First-principles data

crystal & symmetry & case & theory & remark & result & lab value \\
\hline
InS & - & isolated sheet & r²SCAN & doubtful & direction-averaged hole mass m$_{h}$ (harmonic mean) 4.616 m₀ & - \\
Pt$_{7}$NiGe$_{4}$Si$_{4}$ & Pm, #6 & - & AM05 & - & calculated band-gap energy 0.0 eV & - \\
YSc$_{2}$In$_{2}$N$_{5}$ & R3m, #160 & biaxial ε$_{∥}$ = +0.8%, (0001) plane & LDA & - & out-of-plane strain normal to (0001) -0.453 % & - \\
sibirskite (CaHBO$_{3}$) & - & - & HSE06@PBE & - & calculated smallest direct gap 6.674 eV & - \\
Si5Ge3 & P-43m & at 1.5 GPa & r²SCAN & without LO-TO splitting & highest-frequency Γ mode without LO–TO splitting 483 cm-1 & - \\
c-BP & - & - & MACE-MPA-0 (machine-learned potential) & - & atomic volume 12 Å3/atom & volume 11.77 Å³/atom (diffraction) \\
B20 CoSi & - & - & PBE & - & lowest zone-centre optic mode frequency (negative when imaginary) 188.1 cm-1 & - \\
LiNbCl$_{6}$ & R$\bar{3}$, #148 & - & PBE & - & formation enthalpy -1.5 eV per atom & - \\
AgPb$_{4}$O$_{4}$Cl & - & isolated sheet, strained +1% along both in-plane axes & PBEsol & - & ionization potential (IP) 5.7 eV & - \\
AgInI$_{4}$ & R$\bar{3}$m, #166 & - & PBE+D3(BJ) & - & formation enthalpy -0.5 eV per atom & - \\
Ba$_{2}$ZrSnO$_{6}$ & P4/mmm, #123 & +1.5% uniaxial strain parallel to [001] & LDA & - & effective mass of electrons 0.31 m₀ & - \\
SiO2 & P6222 & +1.6% biaxial strain in the (10-10) plane, other dimensions held & HSE06@PBE & - & calculated band-gap energy 7.2 eV & unstrained SiO2 (quartz, P3121): band gap 9.0 eV (approximate) \\
ordered Ga$_{0.25}$Al$_{0.75}$N & P$\bar{4}$m2, #115 & biaxial ε$_{∥}$ = -1.2%, (110) plane & CHGNet 0.3.0 (machine-learned potential) & without LO-TO splitting & highest-frequency Γ mode without LO–TO splitting 738 cm-1 & - \\
RhCo & P$\bar{6}$m2, #187 & biaxial ε$_{∥}$ = +3%, (0001) plane & PBEsol & - & out-of-plane strain normal to (0001) -1.815 % & - \\
Ta$_{3}$VO$_{10}$ & Amm2, #38 & biaxial ε$_{∥}$ = +0.75%, (100) plane & PBE & - & atomic volume 17 Å3/atom & - \\
ordered Hf$_{0.25}$Ti$_{0.75}$O$_{2}$ & Cm, #8 & biaxial ε$_{∥}$ = +2.4%, (001) plane & PBEsol & - & lattice parameter a 12.79 angstrom; cell length b 3.927 angstrom; unit-cell parameter c 8.762 angstrom; density 4.869 g/cm^3; average nearest-neighbor distance 1.870 angstrom; smallest first-neighbour distance of oxygen 1.744 angstrom & - \\
Ir$_{6}$PtNi & P$\bar{6}$m2, #187 & - & MACE-MPA-0 (machine-learned potential) & - & lowest zone-centre optic mode frequency (negative when imaginary) 72.13 cm-1 & - \\
PbZnS$_{2}$ & P3m1, #156 & - & PBE+U & - & calculated smallest direct gap 1.596 eV & - \\
ordered Sc$_{0.25}$Al$_{0.75}$N & C2/m, #12 & - & PBEsol & - & direction-averaged hole mass m$_{h}$ (harmonic mean) 0.494 m₀ & - \\
PbSi$_{2}$CGe$_{2}$ & P3m1, #156 & - & PBE & - & formation enthalpy 0.4 eV per atom & - \\
Pb$_{2}$ZnTe$_{3}$ & I4/mmm, #139 & pressurized to 1 GPa & PBE & - & calculated band-gap energy 0.0 eV & - \\
LuY & R$\bar{3}$m, #166 & - & PBEsol & - & atomic volume 29 Å3/atom & - \\
In$_{3}$GaYN$_{5}$ & R3m, #160 & - & PET-OMat-S (machine-learned potential) & - & G$_{VRH}$ 39.86 GPa; polycrystalline Young's modulus (Hill) 107.6 GPa; C$_{11}$ 186.8 GPa; C$_{12}$ 83.18 GPa; C$_{13}$ 80.48 GPa; C$_{33}$ 218.3 GPa & - \\
zinc-blende CdTe & F-43m & +1% uniaxial strain along [111], other dimensions held & PBE & - & E$_{strain}$ 0.680 meV per atom; uniaxial tensile stress (negative in compression) 0.581 GPa & - \\
MgSnO$_{2}$ & P4mm, #99 & - & PBE+D3 & - & atomic volume 17 Å3/atom & - \\
ordered InP$_{0.6}$As$_{0.4}$ & R3m, #160 & +1% uniaxial strain parallel to [0001] & PBEsol & - & calculated band-gap energy 0.0 eV & InP0.6As0.4 (alloy, F-43m): band gap 0.93 eV (film, 4 K, photoluminescence) \\
HInO$_{2}$ & Pmn2$_{1}$, #31 & biaxial ε$_{∥}$ = -3.6%, (001) plane & r2SCAN+D4 & - & E$_{strain}$ 21.96 meV per atom; average in-plane stress (σ$_{xx}$ + σ$_{yy}$)/2 (tensile > 0) -9.841 GPa & - \\
BaSr$_{2}$Ru$_{3}$O$_{9}$ & Cmmm, #65 & biaxial ε$_{∥}$ = -4.5%, (100) plane & SevenNet-l3i5 (machine-learned potential) & - & atomic volume 12 Å3/atom & - \\
InSe & - & isolated sheet & PBE & - & mean 2D Young's modulus 46.98 N/m & - \\
As$_{4}$O$_{3}$S$_{3}$ & C2, #5 & - & MACE-MPA-0+D3(BJ) (machine-learned potential) & - & atomic volume 21 Å3/atom & - \\
GeZrTiO$_{6}$ & P3m1, #156 & - & PBEsol & doubtful: it includes the strain energy of another functional's geometry & formation enthalpy -2.5 eV per atom & - \\
rutile VO2 & P42/mnm & spins alternating (101) planes & WC & - & total magnetic moment per atom 0.0 μ_B/atom & - \\